DFT results

Compound  Space group  Case  Theory  Mean atomic volume [Å3/atom]  observed
In2AuSrGe  I4mm  -  MS-B86bl  24.8  -
SnHgCu2S2Se2  C2  -  r2SCAN  23.0  -
Ga4VTa3  Cm  -  PBEsol  15.5  -
Ga2Al2PAs3  P3m1  -  PET-MAD-S 1.6 (machine-learned potential)  22.3  -
Zn2TaSi  P4/mmm  -  PET-OMat-S (machine-learned potential)  15.0  -
Ge2STe  Cm  +0.5% biaxial strain in the (001) plane  LDA  22.6  -
In6P4AsSb  P3m1  -  PBEsol  27.3  -
PdScAs  Pnma  -  PBEsol  16.6  -
beta-tin  I41/amd  uniaxially strained by -3.6% along [100]  HSE12s  27.0  unstrained Sn (I41/amd): volume = 27.06 Å³/atom (298 K, diffraction)
Mg2SrBa2As4  C2/m  -  r2SCANh  28.5  -
Cu5Os  Cmmm  -  r2SCAN  12.0  -
RbK2NaCl4  P2/m  -  HSE06  31.0  -
Sc6CoNi3Zn2  I4mm  +0.8% biaxial strain in the (001) plane  HSE06  16.7  -
SnAg2MgTe4  I-4  -  WC  33.4  -
famatinite-type Cu3SbSe4  -  -  PET-OMAD-S (machine-learned potential)  22.1  volume = 22.59 Å³/atom (diffraction)
Mg2Pt  Fm-3m  -  MS-PBEl  20.5  -
CuTe (copper(II) telluride)  P42/mnm  -  PBEsol  24.4  CuTe (Pmmn): volume = 22.45 Å³/atom (diffraction)
Zn6GeO8  Fm-3m  -  r2SCAN  10.2  -
Au2Al2SeS3  Cm  -  PBEsol  23.1  -
CdTe (cadmium telluride)  -  pressurized to 1 GPa  Stillinger-Weber (force field)  33.3  CdTe (F-43m) at ambient pressure: volume = 34.01 Å³/atom (diffraction)
IrCuIn2  Pmmm  -  r2SCAN  16.8  -
Ga2PSb  R3m  -1.2% isotropic strain within the (0001) plane  MACE-MPA-0 (machine-learned potential)  24.7  -
BiBa4SbO8  Cmmm  -  PBEsol  17.4  -
Al2B3P4Sb  R3m  -  LDA  15.9  -
In2ScAg3Te6  C2  -  LDA  31.9  -
IrNiRu2Sr2As4  C222  -2.4% isotropic strain within the (010) plane  rev-vdW-DF2  19.6  -
BiCo2Mn  Immm  -  PBEsol  14.0  -
WMo3O12  Cm  -  vdW-DF  14.8  -
TaAg3SSe3  R3m  -0.75% isotropic strain within the (0001) plane  r2SCAN  29.4  -
Al2NP  Pmn21  pressurized to 12 GPa  MS-B86bl  13.6  -
CuNiRu  I4mm  -  PBEsol  11.8  -
Ti  P6/mmm  -1.2% uniaxial strain along [1-100]  PBEsol  16.4  unstrained Ti (P63/mmc): volume = 17.64 Å³/atom (diffraction)